With r²SCAN, we obtain for HfNb3Ge4 (Pmmn) a mean density of states in a window of roughly ±0.4 eV centred on EF of 0.459 states/eV per atom. Calculations on rock-salt ZnO (+0.8% biaxial strain parallel to (001)) with GGA-PBEsol yield a me* of 0.18 m_0. Experimentally, unstrained ZnO (P63mc) has an electron mass of 0.27 m_e (mean value). With PET-MAD-S 1.6 (machine-learned potential), we obtain for orthorhombic perovskite CsPbCl3 a heat of formation of -1.79 eV per atom. With PET-OMat-S (machine-learned potential), we obtain for MoAl2 (P4/mmm) (+1.5% biaxial strain in the (001) plane) (remark: without LO-TO splitting) a highest phonon wavenumber at q = 0 (without LO–TO splitting) of 360 cm^-1. With GGA-PBE, we obtain for Sb3In2 (P-3m1) an average volume per atom of 30.8 Å^3/atom. With GGA-PBEsol, we obtain for KCoO2 (Cmme, orthorhombic) a distance from cobalt to the furthest atom in its first coordination sphere of 1.738 Å. With rev-vdW-DF2, we obtain for GeSn2C2 (Imm2, orthorhombic) a lattice parameter along the a axis of 2.991 Å, a unit cell dimension b of 3.006 Å, a length of lattice vector c of 39.07 Å, a density of 6.316 g/cm^3, a mean nearest-neighbour distance of 2.131 Å and a shortest bond length from C to its first coordination sphere of 1.702 Å. With PET-OMat-S (machine-learned potential), we obtain for a two-dimensional structure of ordered Zr0.5Ti0.5Se2 (biaxially strained in plane by -1.6%) an elastic strain energy of 4.395 meV atom⁻¹ and an average in-plane stress (tensile positive) of -1.165 N/m. Calculations on In3GaP4 (P-43m) with GGA-PBE yield an average volume per atom of 25.0 Å^3/atom. Calculations on WHfSi2 (P-6m2) with r²SCAN (remark: without LO-TO splitting) yield a highest phonon wavenumber at q = 0 (without LO–TO splitting) of 403 cm^-1. With DFT-LDA, we obtain for AgInS2 (R3m, rhombohedral) a total-energy difference E − E_I-42d of 41.56 meV atom⁻¹. Calculations on monoclinic NiWO4 (+0.75% biaxial strain parallel to (001)) with r²SCAN yield a directional harmonic mean hole mass ⟨1/mh*⟩⁻¹ of 2.311 m_0, a largest local magnetic moment (spin contribution) of 1.671 Bohr magnetons, an elastic strain energy of 0.958 meV atom⁻¹ and an average in-plane stress (σxx + σyy)/2 (tensile > 0) of 2.195 GPa. As measured, NiWO4 (P2/c) has an ordered moment of 2.25 μB (for Ni, by neutron diffraction, on a single crystal). Calculations on Al5InSb4As2 (Cm, monoclinic) with DFT-LDA yield a directional harmonic mean hole mass ⟨1/mh*⟩⁻¹ of 0.192 m_0. With rev-vdW-DF2, we obtain for ordered Mg0.75Cd0.25O (Pm-3m, cubic) (+2% biaxial strain parallel to (110)) a calculated bandgap energy of 1.03 eV. With PET-MAD-S 1.6 (machine-learned potential), we obtain for HfSi (Cmcm, orthorhombic) (remark: doubtful: it relaxed to a cell whose proportions differ from the given one's by over 8%) an average volume per atom of 19.4 Å^3/atom. Experiment gives HfSi (Pnma) a volume of 16.97 Å³/atom (diffraction). Calculations on MoVC2 (Pmma) (+1.5% biaxial strain in the (010) plane) with PET-MAD-S 1.6 (machine-learned potential) yield an elastic strain energy of 9.027 meV atom⁻¹ and an average in-plane stress (σxx + σyy)/2 (tensile > 0) of 9.531 GPa. With RPBE+D3+SOC, we obtain for a two-dimensional structure of BeSiCSe (fixed BeSiCTe cell) a calculated minimum direct energy gap of 1.494 eV. Calculations on Be3ZnO4 (Amm2, orthorhombic) (under uniaxial strain of +1.5% in the [010] direction) with MACE-MPA-0 (machine-learned potential) (remark: without LO-TO splitting) yield a highest phonon wavenumber at q = 0 (without LO–TO splitting) of 871 cm^-1. With GW (G₀W₀@PBE), we obtain for GaAl2P3 (P3m1, trigonal) (-1.6% biaxial strain parallel to (0001)) a calculated minimum direct energy gap of 3.276 eV. Calculations on Heusler TiNi2Ga (Fm-3m) with r²SCAN yield a density of 7.859 g/cm^3, a mean nearest-neighbour distance of 2.526 Å, a lattice parameter along the a axis of 5.834 Å and a mean distance d_avg of the 8 nearest atoms from the Ga site of 2.526 Å. As measured, it has a = 5.88 Å (diffraction). Calculations on RuCo3Si4 (R3, rhombohedral) (under uniaxial strain of +0.5% in the [1-100] direction) with SevenNet-0 (machine-learned potential) yield an average volume per atom of 11.5 Å^3/atom. With r²SCAN, we obtain for CO2 (P42/mnm, tetragonal) (remark: doubtful) a lattice parameter along the a axis of 5.084 Å. With PET-OMAD-S+D3(BJ) (machine-learned potential), we obtain for ordered In0.5Ga0.5P (Aem2, orthorhombic) an average volume per atom of 22.0 Å^3/atom. With revTPSS, we obtain for ScSbO4 (P-4m2, tetragonal) (remark: doubtful: it includes the strain energy of another functional's geometry) a heat of formation of -2.20 eV per atom.